Task: estimate the MACE-MPA-0 (machine-learned potential) result for CeCuCd intermetallic (P-62m) (remark: doubtful: it relaxed to a cell whose proportions differ from the given one's by over 8%).
Answer: energy of formation -0.17 eV/atom

Q: What does MACE-MPA-0 (machine-learned potential) give for Au (Cmcm) (remark: doubtful)?
A: The volume is 18.1 Å³/atom.
In experiments on Au (Fm-3m), the volume is 16.96 Å³/atom (diffraction).

Q: What does r2SCAN meta-GGA give for copper fluoride (CuF2) (Pa-3)?
A: The volume is 10.2 Å³/atom.
In the lab, CuF2 (P21/c) shows a volume of 11.45 Å³/atom (diffraction).

Q: What does r2SCAN meta-GGA give for platinum ruthenium fluoride (PtRuF6) (P312)?
A: The energy of formation is -1.55 eV/atom.

Task: estimate the MACE-MPA-0 (machine-learned potential) result for MoIrSi (P-62m).
Answer: lowest optical phonon at the zone centre (negative if imaginary) 77.54 cm⁻¹

Q: What does PET-OMat-S+D3(BJ) (machine-learned potential) give for YAgSe2 (P-421m) (remark: without LO-TO splitting)?
A: The top optical phonon is 201 cm-1.

Task: estimate the HSE06 hybrid DFT result for LaPS (Pnma) (+3% uniaxial strain along [100]).
Answer: longest distance from S to its first shell of neighbours 3.078 Å and mean transverse strain -0.569 %

Task: estimate the r2SCAN meta-GGA result for tantalum titanium phosphide (TaTi3P2) (I4mm).
Answer: bulk modulus 181 GPa

Q: What does HSE06 hybrid DFT give for wolframite-type FeNbO4 (-1% biaxial strain in the (001) plane)?
A: The net moment is 0.83 μB/atom.

Q: What does OFR2 give for cubic antiperovskite Ca3SnO?
A: The volume is 21.9 Å³/atom.
As measured, it has a volume of 22.59 Å³/atom (diffraction).

Task: estimate the MACE-MPA-0 (machine-learned potential) result for beryllium indium oxide (BeIn5O8) (F-43m).
Answer: energy of formation -1.66 eV/atom

Task: estimate the PBE0 result for lanthanum scandium aluminum oxide (LaScAl2O6) (P-3m1).
Answer: calculated band gap 5.81 eV

Task: estimate the r2SCAN+D3(BJ) result for Al2NP (Pmma) (remark: doubtful: the cells may differ in a second way, such as a distortion that only some of them made, so their differences needn't come from the stated change).
Answer: hole mass (harmonic mean over directions) 0.239 m_e

Task: estimate the PET-OMat-S (machine-learned potential) result for YAl3N4 (R3m) (remark: doubtful: the cell is unstable against strain in DFT).
Answer: elastic constant C11 264.8 GPa, elastic constant C12 103.0 GPa, elastic constant C13 71.83 GPa, elastic constant C33 358.6 GPa and elastic constant C44 -34.38 GPa

Task: estimate the DFT-LDA result for Cu7Cd intermetallic (Fm-3m).
Answer: density of states within about 0.2 eV of the Fermi level 0.310 states/eV per atom

Task: estimate the DFT-LDA result for PbHg2SSe2 (Cmc21) (remark: doubtful).
Answer: hole mass (harmonic mean over directions) 1.205 m_e

Task: estimate the r2SCAN meta-GGA result for CsVAs2O7 (C2) (+4.5% biaxial strain in the (010) plane).
Answer: largest spin moment on one atom 1.856 μB, energy relative to the unstrained cell 13.03 meV/atom and mean in-plane stress, positive in tension 2.626 GPa

Task: estimate the GGA-PBEsol result for hafnium nitride (Hf4N3) (R-3m) (-3% biaxial strain in the (0001) plane).
Answer: volume 12.5 Å³/atom

Q: What does r2SCAN+D3(BJ) give for C10H7N3 (P-1) (-1.2% biaxial strain in the (010) plane)?
A: The lattice constant a is 6.563 Å, the lattice constant b is 6.898 Å, the lattice constant c is 9.259 Å, the density is 1.411 g/cm³, the mean distance to the nearest neighbour is 1.149 Å and the shortest distance from H to its first shell of neighbours is 1.013 Å.

Task: estimate the GGA-PBEsol result for Cd3Zn3Se5Te (P3m1).
Answer: energy of formation -0.54 eV/atom

Q: What does GGA-PBEsol give for lanthanum tin germanide (La3Sn4Ge2) (C2/m)?
A: The volume is 26.8 Å³/atom.

Task: estimate the GGA-PBEsol result for NiAl5 intermetallic (P-3m1).
Answer: density of states within about 0.2 eV of the Fermi level 0.395 states/eV per atom, shear modulus (Hill average) 37.03 GPa, Young's modulus (Hill average) 98.71 GPa, elastic constant C11 145.5 GPa, elastic constant C12 78.14 GPa and elastic constant C13 66.22 GPa

Task: estimate the r2SCAN+rVV10+SOC result for TiCu6Al5 (Cmmm).
Answer: volume 13.1 Å³/atom

Q: What does GGA-PBEsol give for Au2In4Bi intermetallic (I4mm)?
A: The volume is 23.3 Å³/atom.

Q: What does GGA-PBEsol give for W3Mo2Ru3 (Pm) (at 5 GPa)?
A: The density of states within about 0.2 eV of the Fermi level is 0.976 states/eV per atom.

Q: What does MACE-MPA-0 (machine-learned potential) give for Zr6FeNi intermetallic (I4/mmm)?
A: The energy of formation is -0.13 eV/atom.

Q: What does HSE06+D3 give for orthorhombic SiS2 (Ibam) (-4.5% biaxial strain in the (010) plane)?
A: The volume is 24.6 Å³/atom.
When unstrained SiS2 (Ibam) is measured, the volume is 24.65 Å³/atom (diffraction).

Task: estimate the r2SCAN meta-GGA result for W4Fe intermetallic (I4/m).
Answer: net moment 0.48 μB/atom

Q: What does HSE06 hybrid DFT give for cadmium iron oxide (CdFe3O4) (R-3m)?
A: The net moment is 0.00 μB/atom.

Task: estimate the SevenNet-l3i5 (machine-learned potential) result for V3NbMn2 intermetallic (P4/mmm).
Answer: bulk modulus 190 GPa

Q: What does r2SCAN meta-GGA give for chalcopyrite CdSnAs2 (I-42d)?
A: The calculated band gap is 0.00 eV.
As measured, it has a band gap of 0.26 eV (chalcopyrite).

Q: What does GGA-PBEsol give for MnFe5Pd2 intermetallic (Pmmm) (+2% biaxial strain in the (001) plane)?
A: The density of states within about 0.2 eV of the Fermi level is 0.839 states/eV per atom, the spin polarisation near the Fermi level is -50.37 %, the largest spin moment on one atom is 3.374 μB, the energy relative to the unstrained cell is 3.292 meV/atom and the mean in-plane stress, positive in tension is 2.004 GPa.